Simulation summary

Calculations on InGa5N6 [P3m1] with LAK yield a computed band gap of 1.5 eV. With r2SCAN+D3(BJ)-ATM, we obtain for Al2AsSb [#156] a computed band gap of 1.0 eV. Calculations on SnZnTe2 [#8] with DFT (PBE) yield a computed band gap of 0.0 eV. With DFT (PBEsol), we obtain for HfSiC2 [#186] a computed band gap of 1.0 eV. Calculations on MgCd3S4 [#6] with r2SCAN meta-GGA yield a computed band gap of 2.1 eV. Measurements on PdTe2 (P-3m1) find a band gap of 0 eV (a metal, no gap). Calculations on PdTe2 [#205] with AM05 yield a computed band gap of 0.0 eV. With optB88-vdW, we obtain for Ga2AlP3 [P63mc] a computed band gap of 1.4 eV. Experimentally, V5Si3 (I4/mcm) has a band gap of 0 eV (metallic, no gap). With RPBE, we obtain for V5Si3 [#193] a computed band gap of 0.0 eV. With DFT (PBEsol), we obtain for MoNb2N3 [#164] a computed band gap of 0.0 eV. Calculations on SrCaZrRuO6 [#47] with DFT (PBEsol) yield a computed band gap of 0.0 eV. Calculations on InAlGa2O6 [R3] (+1% uniaxial strain along [1-100]) with PBE0@PBE yield a computed band gap of 4.6 eV. With revPBE, we obtain for HfZrC2 [Fd-3m] a computed band gap of 0.0 eV. In the lab, Al0.4Ga0.6N (alloy, wurtzite, P63mc) shows a band gap of 4.22 eV (film, 295 K, optical transmission). With HSE06 hybrid DFT, we obtain for Ga3Al2N5 [#160] a computed band gap of 3.6 eV. With r2SCAN meta-GGA, we obtain for Ga2PSb [#8] a computed band gap of 0.0 eV. With DFT-LDA, we obtain for MnFeCo3Ni3 [#115] ((001) biaxial strain, ε = +2.4%) a computed band gap of 0.0 eV. Calculations on SnBi2S2Te2 [I-4m2] with revPBE yield a computed band gap of 0.0 eV. Calculations on InVP2I2 [#187] ((0001) biaxial strain, ε = +0.5%) with PBE+D3(BJ) yield a computed band gap of 0.0 eV. With DFT (PBE), we obtain for Al2PBr [#123] a computed band gap of 0.0 eV. Calculations on Li2TiWO6 [#146] with HSEsol yield a computed band gap of 5.0 eV. With DFT-LDA, we obtain for K2CoPdF6 [#123] (at the lattice parameters of K2CoNiF6) a computed band gap of 0.0 eV. Calculations on Pb2ZrHfO6 [#99] with HSE06 hybrid DFT yield a computed band gap of 3.3 eV. Calculations on LiAlNb2O6 [#25] (at 8 GPa) with rSCAN yield a computed band gap of 0.0 eV. Calculations on CdHgS2 [#115] (shear strain of +4.5% between the [110] and [001] directions) with DFT (PBEsol) (remark: doubtful: the gap is so narrow that the bands may be crossed or inverted) yield a computed band gap of 0.1 eV. With DFT (PBEsol), we obtain for Pt2InP [#31] ([001] axis strained uniaxially by -1%) a computed band gap of 0.0 eV. Experimentally, GaAl2N3 (alloy, P63mc) has a band gap of 4.87 eV (film, optical transmittance and reflectance). With PBE0@PBE, we obtain for GaAl2N3 [P3m1] a computed band gap of 4.7 eV. Calculations on CdMnSSe [#156] (ferromagnetic (0001) sheets with alternating magnetization) with HSE06 hybrid DFT yield a computed band gap of 1.6 eV. With GW (G0W0@PBE), we obtain for CuPt-ordered GaAlAs2 ([0001] axis strained uniaxially by +1.5%) a computed band gap of 1.6 eV. Calculations on W2Mo2Te5SSe2 [#8] ((100) biaxial strain, ε = +2.4%) with rVV10 yield a computed band gap of 0.4 eV. Calculations on Cd2BeS3 [#156] with DFT (PBEsol) yield a computed band gap of 1.5 eV. With DFT (PBE), we obtain for LaB2 [#139] a computed band gap of 0.0 eV. Calculations on In2GaAlO6 [#8] ([010] axis strained uniaxially by +2.25%) with DFT-LDA yield a computed band gap of 1.9 eV. Calculations on spinel CoRh2O4 (at 6 GPa) with PW91 yield a computed band gap of 0.4 eV.